{"formula": "VNi12Sn3", "sg": "P4/mmm", "xc": "r2SCAN meta-GGA", "mean atomic volume [Å^3/atom]": 12.1}
{"formula": "C14H16N6NiO4S2", "sg": "P-1", "xc": "r2SCAN+rVV10", "mean atomic volume [Å^3/atom]": 10.2, "expt.": "volume = 11.07 Å³/atom (123 K, diffraction)"}
{"formula": "LiTmNiSn", "sg": "F-43m", "xc": "r2SCAN meta-GGA", "mean atomic volume [Å^3/atom]": 16.7}
{"formula": "Ba2PdAuP2", "sg": "P-6m2", "xc": "r2SCAN+rVV10", "mean atomic volume [Å^3/atom]": 24.7}
{"formula": "BiAuO3", "sg": "Pnma", "xc": "r2SCAN+rVV10", "mean atomic volume [Å^3/atom]": 14.5}
{"formula": "KMnCrSe3", "sg": "P21/m", "xc": "r2SCAN meta-GGA", "mean atomic volume [Å^3/atom]": 24.7}
{"formula": "TaV2Al4", "sg": "I4/mmm", "xc": "r2SCAN meta-GGA", "mean atomic volume [Å^3/atom]": 15.2}
{"formula": "NH4CrF4", "sg": "P42/mbc", "xc": "r2SCAN+U+rVV10", "mean atomic volume [Å^3/atom]": 8.6}